First-principles data

When tetradymite (Bi<sub>2</sub>Te<sub>2</sub>S) in No. 166 (+3.6% shear strain between [11-20] and [0001]) is calculated with BEEF-vdW, the theoretical electronic band gap is 0.57 eV. As measured, unstrained Bi2Te2S (R-3m) has a band gap of 0.22 eV (polycrystal, from the Seebeck coefficient against temperature). When AuBa<sub>2</sub>P in No. 225 is calculated with GW (G₀W₀@r2SCAN), the theoretical electronic band gap is 1.13 eV. When ZrKCs<sub>2</sub>OH<sub>5</sub> in No. 107 (+1% uniaxial strain along [100]) is calculated with DFT-HSE06, the theoretical electronic band gap is 3.09 eV. When antifluorite lithium telluride (-1.5% biaxial strain in the (001) plane) is calculated with DFT-r2SCAN, the theoretical electronic band gap is 2.86 eV. When Ta6Te3S in Amm2 (-3% uniaxial strain along [010], other dimensions held) is calculated with HSE06+D3(BJ), the theoretical electronic band gap is 0.00 eV. When Sn<sub>3</sub>CoY<sub>2</sub> in No. 8 is calculated with DFT-HSE06, the theoretical electronic band gap is 0.00 eV. We ran DFT-PBEsol on GaMg<sub>3</sub>CaSr in No. 160 and found that its theoretical electronic band gap is 0.00 eV. We ran SG4 on In<sub>2</sub>MgSr<sub>3</sub> in No. 123 and found that its theoretical electronic band gap is 0.00 eV. When HfOSe in No. 129 (on the lattice of HfOS) is calculated with DFT-r2SCAN, the theoretical electronic band gap is 0.92 eV. We ran B3LYP+SOC on Y<sub>2</sub>Ba<sub>2</sub>O<sub>5</sub> in No. 46 and found that its theoretical electronic band gap is 4.43 eV. When orthorhombic silicon disulfide is calculated with PBEsol+D3(BJ), the theoretical electronic band gap is 2.66 eV. When Ba<sub>3</sub>S<sub>2</sub>Te in No. 164 (on the lattice of Pb3S2Te) is calculated with DFT-PBEsol, the theoretical electronic band gap is 0.81 eV.